With the study of a defect (r2SCAN, against HSE06's band edges), we obtain for O_{i} in La3SnO6 [R-3] a defect formation energy at mid-gap under the most favorable growth conditions of -0.94 eV, an energy to form the interstitial from its elemental reservoir at a mid-gap Fermi level of -4.08 eV and a defect formation energy at mid-gap on the lowest-energy site under the most favorable growth conditions of -0.94 eV.

With r2SCAN, we obtain for IrSi64 (01-12) [R-3m] an electron work function of 4.8 eV.

Calculations on Bi2InNbO7 [Pmna] with HSE06 yield a net magnetic moment μ of 0.0 μB per atom.

With r2SCAN, we obtain for CrB-type ScGa (010) (remark: on (010), with the saddle 0.02 eV below the gas) a r2SCAN E_act for surface dissociation of NH3 (gas-phase initial state) of 0.00 eV.

With r2SCAN, we obtain for SmZn2Ga2 [I4/mmm] a K0 of 87 GPa.

Calculations on MgGa2GeN4 [I-42m] with r2SCAN+rVV10 yield a V/N of 11 Å³ per atom.

Calculations on La3AlS6 [Cmc21] with HSE06 yield a computed min. direct gap of 3.09 eV, a computed SOC-corrected band gap of 3.09 eV, a crystal density of 4.05 g/cm³ and a decomposition energy (negative if stable) of -3 meV per atom.

Calculations on CoGa35N36 [P3m1] with r2SCANh (remark: the magnetic order is undecided) yield a largest local moment of 2.78 μB and a magnetisation μ0M of 0.06 T.

Calculations on ZrCoCu [Imma] with r2SCAN yield a largest local moment of 1.49 μB, a magnetisation μ0M of 0.00 T, an absolute spin polarisation at the Fermi level of 0.00 % and an energy gain of the FM state over the most stable alternative spin configuration of -17 meV per magnetic atom.

Calculations on caesium thiocyanate (CsSCN) [Pnma] with r2SCAN+rVV10 yield a K0 of 17 GPa. In experiments on it, the bulk modulus is 13.2 GPa (adiabatic).

With r2SCAN+rVV10, we obtain for the (010) surface of Au2SnSe3 [Cc] (remark: perhaps lowered by a distortion) a surface energy of 0.4 J/m^2.

Calculations on CdZn2Te3 [Cc] with r2SCAN+rVV10 yield an E_f of -0.5 eV atom⁻¹.

With optB86b-vdW, we obtain for La2N [R-3m] a sliding energy barrier of 0.36 meV/Å^2 and a sliding energy barrier (higher value if there are two interlayer gaps) of 0.36 meV/Å^2.

Calculations on Ga35RuN36 [Cm] with r2SCAN yield a K0 of 195 GPa.

With r2SCAN, we obtain for BaLa2Mn6Si6 [I4/mmm] a largest local moment of 3.56 μB, a magnetisation μ0M of 0.00 T, an absolute spin polarisation at the Fermi level of 0.00 % and an energy gain of the FM state over the most stable alternative spin configuration of -158 meV per magnetic atom.

Calculations on the (201) surface of Y4SbTe3 [Cmmm] with r2SCAN yield a surface energy of 0.4 J/m^2.